Calculated properties

* orthorhombic NiFe7 (space group No. 47): DFT (PBEsol) formation energy 0.03 eV/atom
* cubic Bi2Na6SC4O16 (space group No. 203): DFT (PBEsol) formation energy -1.57 eV/atom
* rhombohedral Al4RuRh2 (space group No. 160): hybrid DFT (HSE06) (remark: doubtful: it includes the strain energy of another functional's geometry) formation energy -0.46 eV/atom
* tetragonal Al8Co (space group No. 139): hybrid DFT (HSE06) (remark: doubtful: it includes the strain energy of another functional's geometry) formation energy 0.00 eV/atom
* KNaSrCaCl6 (space group R3): MACE-MPA-0 (machine-learned potential) formation energy -2.33 eV/atom
* tetragonal NbTi4N4 (space group No. 87): MACE-MPA-0 (machine-learned potential) formation energy -1.56 eV/atom
* TaNbReS6 (space group Cm): DFT-LDA formation energy -1.08 eV/atom
* tetragonal Zn3Sn2CuO6 (space group No. 99): PBEsol+D3(BJ) (remark: doubtful: it includes the strain energy of another functional's geometry) formation energy -0.99 eV/atom
* monoclinic Ni2CaO4 (space group No. 13): PBE+U formation energy -1.69 eV/atom
* cubic Pd7Ta (space group No. 225): DFT (PBEsol) formation energy -0.27 eV/atom
* In6P3BiSb2 (space group P3m1): WC (remark: doubtful: it includes the strain energy of another functional's geometry) formation energy -0.05 eV/atom
* cubic SnCuAgY (space group No. 216): DFT (r2SCAN) formation energy -0.34 eV/atom
* monoclinic PtWTe4 (space group No. 10): rev-vdW-DF2 formation energy -0.02 eV/atom
* AgZr3C2 (space group P63/mmc): DFT (r2SCAN) formation energy -0.74 eV/atom
* Mg3Ru2In2 (space group R-3m): BEEF-vdW formation energy -0.07 eV/atom
* TiNi2Ga (space group P4/mmm): DFT (r2SCAN) formation energy -0.42 eV/atom; vs experimental value: TiNi2Ga (Fm-3m): formation enthalpy = -170 kJ/mol (298 K, direct reaction calorimetry)
* RuSi (space group P4/nmm): hybrid DFT (HSE06) (remark: doubtful: it includes the strain energy of another functional's geometry) formation energy -0.64 eV/atom; vs experimental value: RuSi (phase not stated): formation enthalpy = -84.5 kJ/mol (298 K)
* orthorhombic Ti2SSe3 (space group No. 25): SOGGA (remark: doubtful: it includes the strain energy of another functional's geometry) formation energy -1.01 eV/atom
* trigonal Y2AsSb (space group No. 156): DFT (PBEsol) formation energy -1.31 eV/atom
* Hg3Sn3S2Te4 (space group P4mm): DFT (r2SCAN) formation energy -0.18 eV/atom
* Cu2ZnSnSe4 (space group Pmn21): PET-OMat-S (machine-learned potential) formation energy -0.39 eV/atom; vs experimental value: Cu2ZnSnSe4 (I-4): formation enthalpy = -391.91 kJ/mol (298 K, calorimetry from elements)
* tetragonal Sc2Ca3O6 (space group No. 139): DFT (r2SCAN) formation energy -3.35 eV/atom
* trigonal MoWNbS6 (space group No. 156): vdW-DF3-opt1 formation energy -1.10 eV/atom
* TiPt3Cu2 (space group Cmmm): hybrid DFT (HSE06) formation energy -0.68 eV/atom
* rhombohedral CdLaPO (space group No. 166): WC (remark: doubtful: it includes the strain energy of another functional's geometry) formation energy -1.90 eV/atom
* Ag2ZnGeS2Se2 (space group Fmm2): hybrid DFT (HSE06) formation energy -0.43 eV/atom
* trigonal Ti4ZrTe10 (space group No. 164): r²SCAN-L (remark: doubtful: it includes the strain energy of another functional's geometry) formation energy -0.83 eV/atom
* rhombohedral Cd2Cu2Pd (space group No. 166): PET-OMat-S (machine-learned potential) formation energy -0.07 eV/atom
* rhombohedral InHg2AgSc4 (space group No. 166): AM05 (remark: doubtful: it includes the strain energy of another functional's geometry) formation energy -0.53 eV/atom
* Rh2NiSe6 (space group C2/m): DFT (r2SCAN) (remark: doubtful: it includes the strain energy of another functional's geometry) formation energy -0.41 eV/atom
* tetragonal InPd2Hf (space group No. 123): hybrid DFT (HSE06) formation energy -0.81 eV/atom
* In4B2Sb3As3 (space group P-4m2): hybrid DFT (HSE06) (remark: doubtful: it includes the strain energy of another functional's geometry) formation energy 0.12 eV/atom